{"compound": "ordered Mg0.25Hg0.25Zn0.5S", "space_group": "P-4m2, No. 115", "method": "r²SCAN", "hole mass (harmonic mean over directions) [m_e]": 0.479}
{"compound": "B2S3 (diboron trisulfide)", "space_group": "Cmc21, No. 36", "method": "PBEsol", "static permittivity": 8.6}
{"compound": "BaAuAgSnGe", "space_group": "C2, No. 5", "method": "LDA", "density of states within about 0.4 eV of the Fermi level [states/eV per atom]": 0.393}
{"compound": "NbAgCu4", "space_group": "F-43m, No. 216", "method": "LDA", "computed band gap [eV]": 0.00}
{"compound": "Ca2La4CoNi3", "space_group": "Cm, No. 8", "system": "-2% biaxial strain in the (001) plane", "method": "HSE12s", "density of states within about 0.2 eV of the Fermi level [states/eV per atom]": 0.731, "energy relative to the unstrained cell [meV/atom]": 5.961, "mean in-plane stress, positive in tension [GPa]": -1.805}
{"compound": "chalcostibite CuSbS2", "space_group": "Pnma", "system": "+1.2% biaxial strain in the (100) plane", "method": "PBEsol", "lowest optical phonon at the zone centre (negative if imaginary) [cm⁻¹]": 30.79, "mean lattice thermal conductivity at 300 K [W/(m K)]": 2.861, "mean lattice thermal conductivity at 300 K with a single isotope of each element [W/(m K)]": 2.870, "measured": "unstrained CuSbS2 (Pnma): thermal conductivity 1.5 W/(m K) (300 K)"}
{"compound": "ordered RuGa0.5Al0.5", "space_group": "P4/mmm, No. 123", "method": "SG4", "elastic constant C13 [GPa]": 170.8, "elastic constant C33 [GPa]": 337.0, "elastic constant C44 [GPa]": 137.6, "Poisson's ratio (Hill average)": 0.286, "longitudinal speed of sound in a polycrystal [km/s]": 6.352, "transverse speed of sound in a polycrystal [km/s]": 3.475}
{"compound": "Sr3PbO4", "space_group": "Pm-3m", "method": "SevenNet-0 (machine-learned potential)", "bulk modulus [GPa]": 74}